rock-salt CsCl (001) in Fm-3m, slab thickness = 3.5 Å | PBEsol | average nearest-neighbor distance ⟨dNN⟩ 3.450 angstrom | z_max − z_min of the slab's atomic positions 0.000 angstrom | shortest nearest-neighbor distance 3.450 angstrom
ordered ZnS0.75Se0.25 (11-20) in P3m1, slab thickness = 7.7 Å | r²SCAN | CBM depth below vacuum 3.28 eV
SrCaPb2Ti4O12 in I4/mmm | PBE | heat of formation -2.69 eV/atom
Ca2PbO4 (calcium lead oxide) in Pbam, point defect V(Pb)^{0}, simulation box of 28 atoms | PBE | total spin moment per cell 4.001 μB | largest atomic spin magnetic moment 0.580 μB
rutile GeO2 (001) in P4_2/mnm, slab thickness = 11.6 Å | HSE06@PBE | calculated minimum vertical band gap 2.428 eV [experiment: bulk GeO2 (rutile, P42/mnm): band gap 4.68 eV (10 K, optical absorption)]
HfC (hafnium carbide) in P6_3mc, (11-20) facet, slab thickness = 5.7 Å | PBEsol | CBM depth below vacuum 3.41 eV
WTaSe3Te in P3m1, point defect V(W)^{0}, simulation box of 24 atoms | vdW-DF-cx | mean density of states in a window of roughly ±0.4 eV centred on EF 0.795 states/eV per atom
AlB2P2Sb in P3m1, (11-20) surface, 3.6 Å film | PBE | CBM depth below vacuum 4.06 eV
WS2 in P63/mmc, sheet, 2 layers | MS2 | hole effective mass mh* harmonically averaged over directions 0.868 m0
ordered InSe0.5S0.5 in P-6m2 | PBE+D3(BJ) | heat of formation -0.54 eV/atom
RuC2 in Pmmn | r²SCAN | mean density of states in a window of roughly ±0.2 eV centred on EF 0.615 states/eV per atom
Al4P2NAs in Pm | HSE03 | calculated band gap 0.00 eV
Zn-Pb compound ZnPb in Pm-3m, (110) facet, slab thickness = 12.9 Å | PBE | average nearest-neighbor distance ⟨dNN⟩ 3.105 angstrom | z_max − z_min of the slab's atomic positions 10.15 angstrom | shortest nearest-neighbor distance 3.072 angstrom
ordered Hf0.25Zr0.75 (0001) in P6_3/mmc, slab thickness = 10.2 Å | WC (remark: doubtful: it includes the strain energy of another functional's geometry) | specific surface energy 1.81 J/m2
NaAgTiWO6 in R3 | PBE | static dielectric constant 54.7
In in I4/mmm, Zn substituting for In, 1 in 27 | LDA (remark: doubtful: it includes the strain energy of another functional's geometry) | energy of substitution 0.50 eV
Zr4Se3S5 in P1 | PET-MAD-S 1.6 (machine-learned potential) | bulk elastic modulus 81 GPa
MgCd2SeTe2 in P3m1 | HSE06@PBE | calculated band gap 1.48 eV
MnC2O6 in P2_1/c, 2D form, layer count 2 | PBE+D3(BJ) | largest atomic spin magnetic moment 2.893 μB
BNbO4 in I4_1/amd, point defect V(B)^{0}, 36-atom simulation cell, with respect to the elemental phases | optB86b-vdW (remark: doubtful: it includes the strain energy of another functional's geometry) | defect formation energy 11.08 eV
B33 HfNi in Cmcm | PBEsol | unit-cell parameter a 3.200 angstrom | unit-cell parameter b 9.722 angstrom | unit-cell parameter c 4.018 angstrom | theoretical density 12.60 g/cm³ | average nearest-neighbor distance ⟨dNN⟩ 2.606 angstrom | shortest nearest-neighbor distance 2.587 angstrom [experiment: a = 3.202, b = 9.758, c = 4.095 Å (polycrystal, 295 K, X-ray diffraction, on the paper's own axes)]
InAlS3 (indium aluminum sulfide) in Cm, 2D form, layer number N = 1 | PET-OMat-S+D3(BJ) (machine-learned potential) | energy of cleavage 0.33 J/m2
Mo3S4Se2, 2D form | PBEsol | ionisation energy 5.72 eV
Ga2NP in R3m, (11-20) surface, 5.3 Å film | PBE | average nearest-neighbor distance ⟨dNN⟩ 2.031 angstrom | z_max − z_min of the slab's atomic positions 4.380 angstrom | shortest nearest-neighbor distance 1.881 angstrom
fcc Ir in Fm-3m, (110) surface, 16.3 Å film | PBEsol | specific surface energy 3.31 J/m2
LaMnSi2 (lanthanum manganese silicide) in Cmcm, (001) facet, slab thickness = 6.0 Å | PBE | E_vac − EF 3.53 eV
CsPbBr3 (cesium lead bromide) in I4/mcm, (100) facet, slab thickness = 8.3 Å | PBE | ionisation energy 6.13 eV [experiment: CsPbBr3 (Pnma): ionisation energy 5.91 eV (film, UPS)]
SnPtS4 (tin platinum sulfide) in C2/m, 2D form, layer number N = 1 | PBE+D3(BJ) | CBM depth below vacuum 4.61 eV
Ru-Cu compound Ru3Cu in P-6m2, (11-20) facet, slab thickness = 5.4 Å | PBE | calculated band gap 0.00 eV
wurtzite ZnSe, point defect V(Se)^{0}, biaxially strained by +2% in the (0001) plane, supercell of 36 atoms, selenium-rich | PET-OMat-S (machine-learned potential) | defect formation energy 3.40 eV
HfZr5N4 in Pm | PBE | volume 14.5 Å^3/atom
ordered Mg2Si0.5Ge0.5 in P4/mmm | LDA | volume 21.0 Å^3/atom